| crystal | symmetry | system | functional | remark | result | observed |
|---|---|---|---|---|---|---|
| rhombohedral SiGe | R3m, #160 | (11-20) in-plane biaxial strain of +0.5% | Tersoff (force field) | - | mean atomic volume 21 Å³ per atom | - |
| rhombohedral Si7Ge3Sn4 | R3m, #160 | - | GFN1-xTB (tight binding) | - | mean atomic volume 25 Å³ per atom | - |
| anatase hafnium(IV) oxide | - | - | GGA-PBE | - | formation enthalpy -3.6 eV/atom | HfO2 (monoclinic, P21/c): formation enthalpy -1140 kJ/mol, or -3.93 eV/atom (298 K) |
| ZrNiSi2 | Pmn21 | - | DFT-LDA | - | electronic density of states near the Fermi level (within about 0.2 eV) 0.284 states/eV per atom | - |
| cubic Mo4FeSe8 | F-43m, #216 | - | MACE-MPA-0 (machine-learned potential) | - | bulk modulus B_0 84 GPa | - |
| rhombohedral Zr2Co2BiSb | R3m, #160 | - | GGA-PBE | - | formation enthalpy -0.6 eV/atom | - |
| trigonal Ga3N2P | P3m1, #156 | (0001) in-plane biaxial strain of -1.2% | PET-OMAD-S (machine-learned potential) | - | mean atomic volume 14 Å³ per atom | - |
| tetragonal ZnSnO2 | P4mm, #99 | under 1 GPa pressure | DFT-LDA | - | hole effective mass (harmonic mean over directions) 0.690 m_0 | - |
| orthorhombic FeIrNi2 | Pmm2, #25 | - | GGA-PBE | doubtful | electronic density of states near the Fermi level (within about 0.2 eV) 1.083 states/eV per atom | - |
| tetragonal Al2Mo | P4/mmm, #123 | - | PET-OMat-S (machine-learned potential) | - | formation enthalpy -0.1 eV/atom | - |
| hexagonal Ni3Pd | P-6m2, #187 | - | PW91 | - | electronic density of states near the Fermi level (within about 0.2 eV) 2.114 states/eV per atom; mean Fermi speed 1.881 10⁵ m/s; spin polarization around the Fermi energy -81.51 %; largest atomic spin magnetic moment 0.758 μB | - |
| rhombohedral Cs3RbLi2In2Br12 | R3m, #160 | - | rev-vdW-DF2 | - | electron effective mass 0.51 m_0 | - |
| SnSiO4 | F-43m | at 5 GPa | PET-OMat-S (machine-learned potential) | without LO-TO splitting | top zone-centre optical mode 1140 cm⁻¹ | - |
| orthorhombic Pb2WO5 | Pnma, #62 | - | GGA-PBE | - | theoretical E_g^dir 1.771 eV | Pb2WO5 (C2/c): band gap 3.4 eV (powder, UV/Vis reflectance edge) |
| tetragonal TiSi3C4 | P-4m2, #115 | - | GGA-PBEsol | - | formation enthalpy -0.1 eV/atom | - |
| rhombohedral boron subphosphide (B6P) | R-3m, #166 | uniaxial strain ε = -0.5% along [0001] | GGA-PBE | - | mean atomic volume 9 Å³ per atom | - |
| rhombohedral Hf3Zr2N5 | R-3m, #166 | uniaxial strain ε = -3% along [010] | DFT-LDA | - | mean atomic volume 11 Å³ per atom | - |
| cubic SrMoO3 | Pm-3m | - | GGA-PBE | - | mean atomic volume 13 Å³ per atom | - |
| vaterite calcium carbonate (Ama2 model) | - | under 10 GPa pressure | GGA-PBE | without LO-TO splitting | top zone-centre optical mode 1583 cm⁻¹ | CaCO3 (Pnma) at ambient pressure: highest zone-centre phonon 1575 cm⁻¹ (298 K, Raman spectroscopy) |
| LiAgH3 | R3c | - | PET-MAD-S 1.6 (machine-learned potential) | - | second-order elastic constant C44 28.70 GPa; ν_H 0.290; polycrystalline P-wave velocity 4.346 km s⁻¹; v_t (polycrystal) 2.362 km s⁻¹; θ_D from the mean sound velocity 372.9 K | - |
| trigonal Sn2ZnS3 | P-3m1, #164 | - | GGA-PBE | - | theoretical E_g 0.0 eV | - |
| orthorhombic In3GaAlP5 | Imm2, #44 | shear strain of +3.6% between the [100] and [010] directions | r2SCAN meta-GGA | - | average nearest-neighbor distance 2.451 Å; shortest P–neighbor distance in the first coordination shell 2.393 Å; distance from P to its farthest first-shell neighbor 2.542 Å | - |
| CaMg2Bi2 | P-3m1 | -0.5% biaxial strain in the (0001) plane | GGA-PBEsol | - | hole effective mass (harmonic mean over directions) 0.101 m_0; strain energy per atom 0.441 meV per atom; direction-averaged in-plane stress σ_ip (positive for tension) -0.430 GPa | unstrained CaMg2Bi2 (P-3m1): hole mass 0.46 m_e (single crystal, density-of-states mass from room-temperature Seebeck and Hall data) |
| orthorhombic HfSnO4 | Pmc21, #26 | with the lattice vectors of HfTiO4 | PBE+U | - | theoretical E_g 2.3 eV | - |